DFT results

Ga2NAs in R3m, Te substituting for As, 14.3% Te / GGA-PBEsol / lattice parameter along the a axis 3.621 Å / c-axis length 18.13 Å / average distance from the dopant site to its 4 nearest neighbors 2.573 Å / ΔV_atom/V_atom 2.921 %
cotunnite-type BaH2(010), 4.1 Å film / PBE0 / calculated minimum direct band gap 4.189 eV
Cd3STe2(100) in I-4m2, No. 119, 9.1 Å film / DFT-LDA (remark: doubtful: it includes the strain energy of another functional's geometry) / E_surf 0.42 J/m2
Al2GaN2As(100) in I-4m2, No. 119, 5.1 Å film / DFT-LDA / mean nearest-neighbour (NN) spacing 1.959 Å / film thickness t from the outermost nuclear positions 4.519 Å / shortest interatomic distance d_min 1.843 Å
ordered GaP0.4As0.6 in I-4m2, No. 119, neutral V_Ga defect (next to 4 P), 30-atom cell / MS2 (remark: doubtful: the moment doesn't fit the electron count, so bands are partly filled on this k-mesh) / calculated widest band gap in the vicinity of the Fermi level 0.652 eV / calculated electronic gap between occupied and empty levels 0.000 eV [experiment: undoped GaP0.4As0.6 (alloy, F-43m): band gap 1.91 eV (300 K)]
ordered Ga0.5Al0.5N(010) in Pmc2_1, No. 26, 5.5 Å film / GGA-PBE / E_surf 1.50 J/m2
AlY2ScO6(11-20) in P-6m2, No. 187, 7.1 Å film / GGA-PBEsol / electron affinity (EA) 1.91 eV
Sn3N4 in P31c, No. 159 / HSE / calculated widest band gap in the vicinity of the Fermi level 1.567 eV / calculated electronic gap between occupied and empty levels 1.567 eV [experiment: Sn3N4 (γ, spinel, Fd-3m): band gap 1.55 eV]
PbSn2Si(010) in P2_1/m, No. 11, 4.4 Å film / GGA-PBEsol / vacuum work function 4.12 eV
Al2GaIn2As5(010) in Cm, No. 8, 6.3 Å film / GGA-PBE / calculated minimum direct band gap 0.789 eV
Al6P4SbAs in Cm, (010) surface, 17.9 Å film / DFT-LDA (remark: doubtful: it includes the strain energy of another functional's geometry) / E_surf 1.11 J/m2
BeCdSSe in R3m, (11-20) surface, 7.7 Å film / PBE0@PBE / electron affinity (EA) 3.06 eV
ordered ZnS0.5Te0.5 in R3m, No. 160 / Stillinger-Weber (force field) / mean atomic volume 24.3 A^3/atom
Al2CuCo(010) in Pmn2_1, No. 31, 9.4 Å film / GGA-PBE / average DOS within approximately ±0.2 eV of the Fermi level 0.568 states/eV per atom
ordered CdTe0.25Se0.75 in P-43m, No. 215, neutral V_Se defect, 32-atom cell, from the pure elements / vdW-DF-cx (remark: doubtful: it includes the strain energy of another functional's geometry) / defect formation enthalpy ΔHf 2.40 eV
HgMnSSe(11-20) in P3m1, No. 156, 8.3 Å film / GGA-PBEsol / mean nearest-neighbour (NN) spacing 2.399 Å / film thickness t from the outermost nuclear positions 6.581 Å / shortest interatomic distance d_min 2.295 Å
MoNbSe4 in Pmma, No. 51, 2D sheet, 2 layers / DFT-LDA / vacuum work function 5.90 eV
La3YO6 in Pm / r²SCAN / lattice parameter along the a axis 6.046 Å / b-axis lattice constant 3.878 Å / c-axis length 6.693 Å / lattice angle β of the conventional cell 90.21 °
1T-TiSe2 in P-3m1 / r²SCAN+D3(BJ) / mean atomic volume 21.8 A^3/atom [experiment: volume 21.60 Å³/atom (diffraction)]
Al2CuIr(110) in Cmme, No. 67, 8.7 Å film / r²SCAN+SOC / vacuum work function 4.78 eV
HfSnO4 in Cmmm, No. 65, neutral V_Hf defect, 24-atom cell / GGA-PBEsol / total spin magnetic moment of the cell 3.924 Bohr magnetons / maximum spin magnetic moment on a single atom 0.595 Bohr magnetons
Hf3S5Se in P3m1, No. 156, neutral V_Se defect, 36-atom cell / r²SCAN+D3(BJ) / mean outward relaxation of the nearest neighbours around the defect 0.049 Å / greatest distance moved by any host atom 0.049 Å
wurtzite ZnSe(10-10) in P6_3mc, No. 186, 10.3 Å film / HSE06@PBE / electron affinity (EA) 3.54 eV [experiment: ZnSe (cubic, F-43m): electron affinity 4.09 eV]
rock-salt TiN in Fm-3m, (001) surface, 8.5 Å film / GGA-PBEsol / average DOS within approximately ±0.2 eV of the Fermi level 0.565 states/eV per atom